Computed values

Task: estimate the rev-vdW-DF2 result for Te17I (C2).
Answer: cell length a 7.581 Å, unit cell dimension b 13.41 Å and c-axis lattice parameter 12.04 Å

Task: estimate the PBEsol result for Co substituting for Si (site 2 of 2) in Si4Ge3C (R3m) (under +3% of biaxial strain in the (111) plane, 1 in 16).
Answer: electronic DOS in a window of about ±0.4 eV centered on the Fermi energy 0.212 states/eV per atom

Task: estimate the PBEsol result for the (100) surface of MnP-type NiSi (Pnma) (10.3 Å slab).
Answer: vacuum work function 4.9 eV
Experimentally, NiSi (Pnma) has a work function of 4.82 eV.

Task: estimate the PBEsol result for NaAg3F4 (Pm-3m).
Answer: density 6.110 g/cm³, mean NN distance 2.430 Å, cell length a 4.861 Å, mean interatomic distance between silver and its 6 nearest neighbouring atoms 2.430 Å and mean interatomic distance between sodium and its 6 nearest neighbouring atoms 2.430 Å

Q: What does PBE give for the (100) surface of Pt2GeSi (Pmn2_1) (3.6 Å slab) (remark: doubtful: it includes the strain energy of another functional's geometry)?
A: The surface energy per unit area is 0.8 J/m².

Q: What does PBE give for S substituting for N in Mg2SnSiN4 (I-4) (1 in 16)?
A: The theoretical width of the largest electronic gap close to EF is 1.839 eV and the theoretical ε(lowest unoccupied) − ε(highest occupied) is 0.000 eV.

Task: estimate the HSE06@PBE result for the (0001) surface of lonsdaleite Si (hydrogen-terminated film, 12.7 Å thick).
Answer: theoretical E_gap 1.3 eV
In the lab, bulk Si (4-layer polytype, P63/mmc) shows a band gap of 1.2 eV (optical transmission).

Q: What does rSCAN give for the (001) surface of Ga (Cmce) (11.2 Å slab)?
A: The electronic DOS in a window of about ±0.2 eV centered on the Fermi energy is 0.218 states/eV per atom.

Task: estimate the r²SCAN result for Pb6SeTe5 (P-3m1).
Answer: formation enthalpy -0.5 eV/atom

Q: What does MACE-MPA-0 (machine-learned potential) give for a neutral Te vacancy defect (VTe) (site 3 of 3) in PbZrTe3 (R3m) (35-atom supercell, elemental reference states) (remark: doubtful: it includes the strain energy of another functional's geometry)?
A: The energy of formation is 0.6 eV.

Q: What does PET-OMat-S (machine-learned potential) give for In5GaSb6 (Pm)?
A: The isotropic shear modulus μ (Hill approximation) is 17.83 GPa and the polycrystalline Young's modulus (Hill) is 46.56 GPa.

Task: estimate the PBEsol result for the (11-20) surface of BAlAsSb (P3m1) (7.5 Å film).
Answer: EA 4.3 eV

Task: estimate the PBE+D3(BJ) result for a sheet of BiSbTe3 (R3m) (3 layers) (remark: doubtful).
Answer: ionization potential 4.7 eV

Task: estimate the PBE result for B1 HfN (remark: doubtful: it includes the strain energy of another functional's geometry).
Answer: formation enthalpy -1.7 eV/atom
When it is measured, the formation enthalpy is -369.3 kJ/mol (298 K).

Task: estimate the PBE+D3(BJ) result for a 2D sheet of TiMoS4 (Pm) (1 layer thick).
Answer: formation enthalpy -1.0 eV/atom

Q: What does PBE give for the (110) surface of rock-salt SnSe (4.2 Å slab) (remark: doubtful: it includes the strain energy of another functional's geometry)?
A: The surface energy per unit area is 0.2 J/m².